Calculated properties

BeCdO2 (beryllium cadmium oxide) (Pmn21); PBEsol+D3(BJ)-ATM; lowest Γ-point phonon frequency excluding acoustic modes (imaginary reported as negative) 67.63 cm^-1; direction-averaged optical dielectric constant 4.981; directionally averaged long-wavelength refractive index 2.232
Zr2TaIr (P42/mmc); GGA-PBEsol; lowest Γ-point phonon frequency excluding acoustic modes (imaginary reported as negative) 85.21 cm^-1; phonon-limited in-plane resistivity ρ_ab at 300 K 50.56 μΩ cm; e-ph resistivity at 300 K (I ∥ c) 58.65 μΩ cm; electron-phonon coupling strength λ 0.785; electron mean free path at 300 K 2.372 nm
D03 Fe3Ge, uniaxial [111] strain of +2.4%; HSE06; lowest Γ-point phonon frequency excluding acoustic modes (imaginary reported as negative) 165.1 cm^-1
carbon disulfide (R-3c), P = 2 GPa; r2SCAN+D3(BJ); lowest Γ-point phonon frequency excluding acoustic modes (imaginary reported as negative) 19.77 cm^-1
kotulskite (palladium monotelluride) (P63/mmc), uniaxial [1-100] strain of +1.2%; GGA-PBEsol; lowest Γ-point phonon frequency excluding acoustic modes (imaginary reported as negative) 71.21 cm^-1
Y2NiZn intermetallic (Fm-3m); SOGGA; lowest Γ-point phonon frequency excluding acoustic modes (imaginary reported as negative) 65.20 cm^-1
ZnInAsS (R3m); PET-OMAD-S (machine-learned potential); lowest Γ-point phonon frequency excluding acoustic modes (imaginary reported as negative) 48.77 cm^-1
wolframite-type ScTaO4 (P2/c); r2SCAN+D3(BJ); lowest Γ-point phonon frequency excluding acoustic modes (imaginary reported as negative) 116.9 cm^-1; direction-averaged optical dielectric constant 4.664; directionally averaged long-wavelength refractive index 2.160
HfMnCoGe (hafnium manganese cobalt germanide) (F-43m); HSE06; lowest Γ-point phonon frequency excluding acoustic modes (imaginary reported as negative) 192.1 cm^-1
Ba6S5Te (C2/m), strained +6.75% in shear between [001] and [010]; r²SCAN; lowest Γ-point phonon frequency excluding acoustic modes (imaginary reported as negative) 57.92 cm^-1; direction-averaged optical dielectric constant 4.588; directionally averaged long-wavelength refractive index 2.142
potassium sodium niobate (Pm); GGA-PBEsol; lowest Γ-point phonon frequency excluding acoustic modes (imaginary reported as negative) 19.93 cm^-1; direction-averaged optical dielectric constant 5.465; directionally averaged long-wavelength refractive index 2.338 [lab value: KNaNb2O6 (alloy, Amm2): electronic permittivity = 4.8 (99% dense, 295 K, oscillator fit to infrared reflectivity and THz spectra); Na0.5K0.5NbO3 (alloy, Amm2): refractive index = 2.23 (film, at 670 nm, along c, 298 K, approximate value, waveguide refractometry)]
NbRh5 intermetallic (Cmmm), under biaxial strain of -1.2% in the (001) plane; PET-OMAD-S (machine-learned potential); lowest Γ-point phonon frequency excluding acoustic modes (imaginary reported as negative) 144.8 cm^-1
CdSnS2 (cadmium tin sulfide) (R-3m), lattice fixed to that of PbSnS2; PET-OMat-S (machine-learned potential); lowest Γ-point phonon frequency excluding acoustic modes (imaginary reported as negative) -104.1 cm^-1
B7NP6 (I-4m2); PET-OMAD-S (machine-learned potential); lowest Γ-point phonon frequency excluding acoustic modes (imaginary reported as negative) 101.9 cm^-1
CsRbK4Te2H2 (I4/mmm), -4.5% uniaxial strain along [110]; GGA-PBEsol; lowest Γ-point phonon frequency excluding acoustic modes (imaginary reported as negative) -27.94 cm^-1; direction-averaged optical dielectric constant 4.112; directionally averaged long-wavelength refractive index 2.028
Zn4SSeTe2 (P3m1); PBEsol+D3(BJ); lowest Γ-point phonon frequency excluding acoustic modes (imaginary reported as negative) 29.13 cm^-1